DFT results

At the r²SCAN level, MgSc4Zr (101) (space group P4/mmm) (12.4 Å slab) shows a computed band gap E_g of 0.00 eV.
At the PBEsol level, HfZr3Co4Ni4In4 (space group P-43m) shows a computed band gap E_g of 0.00 eV.
At the r²SCAN level, YPt2Cu2 (100) (space group I4/mmm) (7.5 Å slab) shows a computed band gap E_g of 0.00 eV.
At the PBEsol level, the (100) surface of Zr5NbC5 (space group C2/m) (14.7 Å film) shows a computed band gap E_g of 0.00 eV.
At the HSEsol level, HfNb5C4 (100) (space group C2/m) (19.9 Å slab) shows a computed band gap E_g of 0.00 eV.
At the LDA level, InGa5Sb3BiAs2 (space group Pm) shows a computed band gap E_g of 0.00 eV.
According to HSE06, Ca3La2 (11-20) (space group R-3m) (5.6 Å slab) has a computed band gap E_g of 0.00 eV.
At the PBEsol level, HfTi6Sn4 (10-11) (space group R-3m) (4.8 Å slab) shows a computed band gap E_g of 0.00 eV.
At the HISS+SOC level, PtTe (101) (space group P42/mmc) (3.4 Å slab) (remark: doubtful) shows a computed band gap E_g of 0.26 eV. In experiments on bulk PtTe (R-3m), the band gap is 0 eV (a metal, no gap).
According to HSE06, the (11-20) surface of Ru2BiO6 (space group P-31m) (5.2 Å film) has a computed band gap E_g of 0.00 eV.
At the HSE06 level, NbMoN (100) (space group P4/nmm) (12.3 Å slab) shows a computed band gap E_g of 0.00 eV.
At the HSE12s level, Sc4Ni2GaGe4 (110) (space group C2/m) (3.8 Å slab) shows a computed band gap E_g of 0.00 eV.